| Crystal | Space group | System | Functional | Remark | Result | experimental value |
|---|---|---|---|---|---|---|
| monoclinic GeSi2N4 | Cc | uniaxial strain ∥ [001]: -1% | GGA-PBEsol | - | longest N bond length in the first coordination shell 1.847 angstrom; average lateral strain 0.190 % | - |
| monoclinic ordered Mg0.5Zn0.5S0.25Te0.75 | Pm | ε_biax = +0.8% in the (001) plane | GGA-PBEsol | - | cell volume per atom 28.2 A^3/atom | - |
| K2NiF4-type MgRb2F4 | I4/mmm | - | GGA-PBEsol | - | K0 46 GPa | - |
| orthorhombic Bi2V3Sc3 | Amm2 | 0.5 GPa | GGA-PBE | doubtful | density of electronic states g(E) within roughly 0.2 eV on either side of the Fermi level 1.173 states/eV per atom | - |
| cubic SbZn3 | Pm-3m | - | WC | - | theoretical band gap 0.00 eV | - |
| tetragonal zirconium germanate (ZrGeO4) | P-4m2 | - | vdW-DF-cx | - | theoretical band gap 0.76 eV | - |
| tetragonal Nb2CN | P4/nmm | uniaxial strain ∥ [001]: +1.5% | PET-MAD-S 1.6 (machine-learned potential) | - | E_strain 3.509 meV per atom; uniaxial stress (+ tensile, − compressive) 6.546 GPa | - |
| tetragonal LuSi2TaO8 | I-4m2 | in the LaSi2TaO8 lattice | PBE0@PBE | - | theoretical band gap 5.90 eV | - |
| trigonal ordered ZnS0.5Se0.5 | P3m1 | uniaxial strain ∥ [11-20]: +1.5% | r²SCAN | - | cell volume per atom 21.2 A^3/atom | - |
| HfN | F-43m | - | RPBE | - | cell volume per atom 15.1 A^3/atom | HfN (Fm-3m): volume 11.53 Å³/atom (diffraction) |
| rhombohedral ordered Cd0.5Zn0.5S0.5Se0.5 | R3m | - | PET-OMat-S (machine-learned potential) | - | lowest ω_opt(Γ) (< 0 if imaginary) 48.23 1/cm | - |
| trigonal Al2InAs3 | P3m1 | ε_biax = -3% in the (0001) plane | r²SCAN | - | lattice parameter along the a axis 3.989 angstrom; lattice parameter c 10.26 angstrom; density ρ 4.624 g/cc; mean NN distance 2.459 angstrom; min. In–1NN distance 2.547 angstrom; longest In bond length in the first coordination shell 2.626 angstrom | - |
| BN | P63/mmc | +1.2% biaxial strain in the (0001) plane | non-SCC DFTB+LJ (tight binding) | - | electron band mass 0.63 m0 | - |
| hexagonal Bi2Ag | P6/mmm | - | PET-OMAD-S (machine-learned potential) | - | formation enthalpy 0.22 eV atom⁻¹ | - |
| orthorhombic Al2InCo6Fe3 | Immm | ε_biax = -1.2% in the (001) plane | GGA-PBEsol | doubtful | E_strain 4.555 meV per atom | - |
| rhombohedral ZnScInO4 | R3m | uniaxial strain ∥ [1-100]: +3% | GGA-PBEsol | - | average lateral strain -1.061 % | - |
| L12 GaPt3 | - | - | PET-OMAD-S (machine-learned potential) | - | cell volume per atom 14.7 A^3/atom | GaPt3 (P4/mbm): volume 14.76 Å³/atom (diffraction) |
| rhombohedral copper indium sulfide (CuInS2) | R-3m | - | SevenNet-l3i5 (machine-learned potential) | - | single-crystal elastic constant C11 107.3 GPa; single-crystal elastic constant C12 70.94 GPa; single-crystal elastic constant C13 59.94 GPa; single-crystal elastic constant C33 123.3 GPa; single-crystal elastic constant C44 -1.70 GPa | - |
| trigonal ordered Cd0.75Mg0.25Se0.75Te0.25 | P3m1 | uniaxial strain ∥ [11-20]: +1.5% | RPBE | - | theoretical lowest direct band-gap energy E_dir 0.843 eV | - |
| orthorhombic NbTa5C6 | Pmmm | ε_biax = -0.75% in the (001) plane | GGA-PBEsol | - | cell volume per atom 10.8 A^3/atom | - |
| trigonal TaSnTiS6 | P3m1 | ε_biax = -1% in the (0001) plane | PBE+D3(BJ) | - | density of electronic states g(E) within roughly 0.2 eV on either side of the Fermi level 0.255 states/eV per atom; E_strain 2.630 meV per atom; mean in-plane normal stress in the tension-positive convention -1.914 GPa | - |
| trigonal ordered W0.5Mo0.5S0.5Se1.5 | P3m1 | +1.5% shear, axes [1-100] and [11-20] | GFN1-xTB (tight binding) | doubtful | electron band mass 0.87 m0 | - |
| demicheleite-(Br) (BiSBr) | Pnma | +1.2% uniaxial strain along [010] | r2SCAN+rVV10 | - | hole conductivity effective mass (directional harmonic mean) 1.071 m0; E_strain 0.660 meV per atom; uniaxial stress (+ tensile, − compressive) 0.634 GPa | - |
| monoclinic CrCoCu2O4 | C2/m | - | r²SCAN | - | magnetic moment 0.86 μB/atom | - |
| orthorhombic TiSi2O6 | C222 | - | PET-MAD-S 1.6 (machine-learned potential) | - | cell volume per atom 15.6 A^3/atom | - |
| Cu3Au-type Ir3Zr | - | - | LDA | - | density of electronic states g(E) within roughly 0.2 eV on either side of the Fermi level 0.719 states/eV per atom; avg. Fermi velocity vF 5.013 10⁵ m/s | - |
| hexagonal MnYSe3 | P63/mmc | - | GGA-PBE | doubtful | density of electronic states g(E) within roughly 0.2 eV on either side of the Fermi level 0.214 states/eV per atom; spin polarization around the Fermi energy 85.70 %; maximum local spin moment 3.666 Bohr magnetons | - |
| orthorhombic BiTlI4 | Cmmm | - | revPBE+D3(BJ) | - | hole conductivity effective mass (directional harmonic mean) 0.441 m0 | - |
| monoclinic zinc metastannate (ZnSnO3) | C2/m | uniaxial strain ∥ [001]: +4.5% | GGA-PBE | - | lattice parameter along the a axis 12.81 angstrom; lattice constant b 3.269 angstrom; lattice parameter c 6.452 angstrom; density ρ 5.923 g/cc; mean NN distance 2.000 angstrom; min. O–1NN distance 1.937 angstrom | - |
| trigonal Hg2Cd4STe5 | P3m1 | - | GGA-PBE | - | K0 36 GPa | - |
| rhombohedral ordered Hg0.5Zn0.5Se | R3m | - | PET-OMat-S (machine-learned potential) | without LO-TO splitting | top zone-centre optical mode 194 1/cm | - |
| trigonal ordered WSe1.5Te0.5 | P3m1 | ε_biax = +2% in the (0001) plane | HSE06@PBE | - | theoretical band gap 1.12 eV | - |